Simulation summary

YInTe2Cl2, free-standing 2D crystal, +1.2% biaxial strain in its plane by PBEsol => mean electron effective mass 0.77 m_e
orthorhombic MgSiO3 (magnesium metasilicate) in #44, started as Cm by PBEsol => calculated smallest direct gap 4.557 eV; vs observed: MgSiO3 (enstatite, Pbca): band gap = 8.8 eV (300 K, normal-incidence specular reflectance)
L12 NbRu3 in Pm-3m, at 10 GPa by MACE-MPA-0 (machine-learned potential) => lowest optical phonon at the zone centre (negative if imaginary) 90.66 cm⁻¹
rhombohedral Li4SbNi3O8 in #166 by PBE+U => formation energy -1.80 eV/atom
MgPbSn2O6 in R3 by MACE-MPA-0 (machine-learned potential) => bulk modulus 108 GPa
Nb3Mo3PtAl in R3, -1% uniaxial strain along [0001] by PET-OMAD-S (machine-learned potential) => energy relative to the unstrained cell 1.067 meV/atom, uniaxial stress, positive in tension -2.123 GPa
monoclinic TiSiO4 (titanium orthosilicate) in #3, +3% uniaxial strain along [001] by r²SCAN+D3(BJ) => energy relative to the unstrained cell 1.699 meV/atom, uniaxial stress, positive in tension 1.328 GPa
tetragonal Ni5Au3 intermetallic in #139, -1% biaxial strain in the (110) plane by LDA => density of states within about 0.2 eV of the Fermi level 1.575 states/eV per atom, spin polarisation near the Fermi level -68.98 %, largest spin moment on one atom 0.525 μB
rhombohedral CuFeSeTe in #160 by PBE => net magnetic moment 0.72 μB/atom
GaAlAsP in Pm, -4.5% uniaxial strain along [010] by optB88-vdW => mean electron effective mass 0.31 m_e
Sc5Al3N8 in R-3m, at 12 GPa by WC => calculated band gap 0.27 eV
cubic ZnS (zinc sulfide) in #216, on the lattice of ZnSe by B3PW91 => calculated smallest direct gap 2.855 eV; vs observed: unstrained ZnS (zinc blende, F-43m): band gap = 3.68 eV (direct, bulk)
orthorhombic ordered InAs0.25Sb0.75 in #65 by r2SCAN => volume 26.1 Å³/atom
RbYCrO4 in P4/nmm by PBE+U => largest spin moment on one atom 2.070 μB
trigonal Li2CuCl3 (lithium copper chloride) in #164, at 3 GPa by PBEsol => volume 15.1 Å³/atom
triclinic ordered In0.6Ga0.2Al0.2Sb in #1, Cm order with 42% unlike pairs by PBE => volume 33.9 Å³/atom
SnGe3Si2N8 in Pm, +0.8% uniaxial strain along [010] by PBEsol => lattice constant a 7.957 Å, lattice constant b 3.097 Å, lattice constant c 8.065 Å, density 4.844 g/cm³, mean distance to the nearest neighbour 1.801 Å, shortest distance from N to its first shell of neighbours 1.707 Å
tetragonal HgZn2PAs in #99 by PBEsol => density of states within about 0.2 eV of the Fermi level 0.423 states/eV per atom
tetragonal ZnSnO2 (zinc tin oxide) in #99, at 3 GPa by vdW-DF-cx => volume 14.9 Å³/atom
cubic perovskite strontium stannate by PBE => formation energy -2.18 eV/atom
dhcp palladium by LDA => density of states within about 0.2 eV of the Fermi level 2.124 states/eV per atom
AgPd in P3m1, +1.2% biaxial strain in the (11-20) plane by PET-OMat-S (machine-learned potential) => volume 16.6 Å³/atom
hexagonal NbTa2CN2 in #187, on the lattice of NbW2CN2 by revPBE => density of states within about 0.2 eV of the Fermi level 0.361 states/eV per atom
orthorhombic Ga (gallium) in #64, -3.6% biaxial strain in the (001) plane by SevenNet-0 (machine-learned potential) (remark: doubtful: it relaxed to a cell whose proportions differ from the given one's by over 8%; without LO-TO splitting) => highest zone-center phonon frequency 188 cm-1; vs observed: unstrained Ga (Cmce): highest zone-centre phonon = 246 cm⁻¹ (Raman scattering)
orthorhombic ordered Mg0.75Zn0.25O in #65 by GW (G0W0@PBE) => calculated band gap 5.61 eV
orthorhombic Hf3TaSi8 (hafnium tantalum silicide) in #21 by r²SCAN+rVV10 (remark: doubtful: it includes the strain energy of another functional's geometry) => formation energy -0.50 eV/atom
Sn2Ge3Si3 in Cm by PBE => density of states within about 0.2 eV of the Fermi level 0.037 states/eV per atom
RbF in P63/mmc by PET-MAD-S 1.6 (machine-learned potential) (remark: without LO-TO splitting) => highest zone-center phonon frequency 187 cm-1; vs observed: RbF (Fm-3m): highest zone-centre phonon = 156 cm⁻¹ (far-infrared reflection)
tetragonal Pb2BiTaO6 (lead bismuth tantalum oxide) in #87 by SevenNet-0 (machine-learned potential) => formation energy -1.75 eV/atom
CsCl-type MgRh by vdW-DF-C09 => calculated band gap 0.00 eV
CsMnCl3 in R-3m, -3% uniaxial strain along [1-100] by PBEsol (remark: not the ground state) => volume 26.5 Å³/atom; vs observed: unstrained CsMnCl3 (R-3m): volume = 27.94 Å³/atom (diffraction)
Sr2TiRuO6 in P4/mmm by vdW-DF-cx => formation energy -2.90 eV/atom